Computed values

## zinc-blende copper monoiodide
r²SCAN results
density: 5.79 g/cm³
energy above competing phases: 22 meV/atom
cohesive energy: 2.77 eV/atom
experimental value: density = 5.68 g/cm³ (marshite, measured specific gravity), cohesive energy = 124.6 kcal/mol (298 K)

## TaSeS (space group P63mc)
r2SCAN, for the best-conducting or the mean polarisation results
energy of the lowest plasmon for the best-conducting or the mean polarisation: 0.70 eV

## Ba2OI2 (space group Ibam)
HSE06 results
theoretical band gap: 4.1 eV

## cobalt diphosphide (space group P21/c), temperature: 300
r²SCAN results
free path beyond which half of the heat is carried at 300 K by the Boltzmann equation in r2SCAN: 78.0 nm

## RaTeI (space group P4bm)
r²SCAN results
density: 6.14 g/cm³
energy above competing phases: -2 meV/atom
cohesive energy: 3.38 eV/atom

## AcTe (space group Fm-3m)
r²SCAN results
resistivity at 300 K of a square wire 8 nm wide in r2SCAN: 45.3 μΩ cm

## DyRhBi (space group Pnma)
PBEsol, quasi-harmonic to first order results
mean linear thermal expansion at 300 K by PBEsol: 11.9 10⁻⁶/K
mean linear thermal expansion from 300 to 1000 K by PBEsol: 12.1 10⁻⁶/K
mean Grüneisen parameter at 300 K by PBEsol: 1.99
thermal pressure coefficient at 300 K by PBEsol: 3.75 MPa/K

## TiPbGeO5 (space group C2/c)
G0W0@r2SCAN (with r2SCAN's spin-orbit coupling added) results
theoretical least direct gap by G0W0 with spin-orbit coupling: 3.68 eV
theoretical excess of the least direct gap over the band gap by G0W0 with spin-orbit coupling: 0.00 eV

## ZrTe2Br2 (space group C2/m)
r2SCAN+rVV10 results
volume: 31 Å³/atom

## TaScLi4O6 (space group Immm)
r²SCAN results
net magnetic moment: 0.0 μB/atom

## PdPS (space group Pbcn)
r²SCAN results
electronic permittivity: 11.41
lowest optical vibration at Γ: 14 cm⁻¹
highest vibration at Γ, with the longitudinal shift: 488 cm⁻¹

## vacancy-ordered double perovskite Cs2TeCl6 (space group Fm-3m)
HSE06 results
theoretical band gap: 3.3 eV
experimental value: optical gap = 2.51 eV (powder, optical absorption edge)

## SrCdO2 (space group I41/amd)
HSE06 results
formation energy: -1.9 eV/atom

## Pb2CaGeS4 (space group R-3m)
r²SCAN results
volume: 24 Å³/atom

## caesium fluoride (space group P63/mmc)
HSE06 results
theoretical least direct gap: 7.46 eV

## AcGaO (space group P21/m)
r²SCAN results
net magnetic moment: 0.0 μB/atom